Simulation summary

In the lab, unstrained RuSi (P213) shows a band gap of 0.31 eV (activated resistivity). At the HSE06 hybrid DFT level, FeSi-type RuSi in P213 (+1.5% biaxial strain in the (001) plane) shows a computed band gap of 0.65 eV.

At the DFT (PBEsol) level, RuNiCaSi₂ in I-4m2 shows a bulk modulus of 128 GPa.

According to DFT (PBEsol), CuAg₂W in Pmmm has a lowest optical phonon at the zone centre (negative if imaginary) of 56.33 cm⁻¹.

At the DFT (PBEsol) level, NaGaSnO4 in I-4 (remark: without LO-TO splitting) shows a highest zone-center phonon frequency of 743 cm⁻¹.

According to DFT-LDA, ZrBa₆Se₅O₃ in Fmm2 (remark: doubtful: it includes the strain energy of another functional's geometry) has a formation energy of -2.30 eV per atom.

According to HSE06 hybrid DFT, In₃AlO₆ in R3 has a mean electron effective mass of 0.25 electron masses.

Experimentally, CaMgSi (Pnma) has a volume of 22.68 Å³/atom (100 K, diffraction). According to PET-OMAD-S (machine-learned potential), CaMgSi in P4/nmm has a volume of 22.7 Å³ per atom.

At the HSE06 hybrid DFT level, ReRb₂CsO₄ in I-4 shows a formation energy of -1.62 eV per atom.

When LiHF2 (R-3m) is measured, the formation enthalpy is -945.3 kJ/mol (298 K). At the DFT-LDA level, LiHF₂ in R-3m (remark: doubtful: it includes the strain energy of another functional's geometry) shows a formation energy of -2.60 eV per atom.

According to DFT (PBEsol), LuSi₂TaO₈ in I-4 (at the lattice parameters of LaSi₂TaO₈) has a computed smallest direct gap of 3.486 eV.

According to BEEF-vdW, Ni₂Pt₇ in P-31m (at 2.5 GPa) has a density of states within about 0.2 eV of the Fermi level of 1.567 states/eV per atom, a spin polarisation near the Fermi level of -47.07 % and a largest spin moment on one atom of 0.928 μB.

According to AM05, HfTiMnAu in P4mm has a density of states within about 0.2 eV of the Fermi level of 0.812 states/eV per atom and a mean Fermi velocity of 3.361 10⁵ m/s.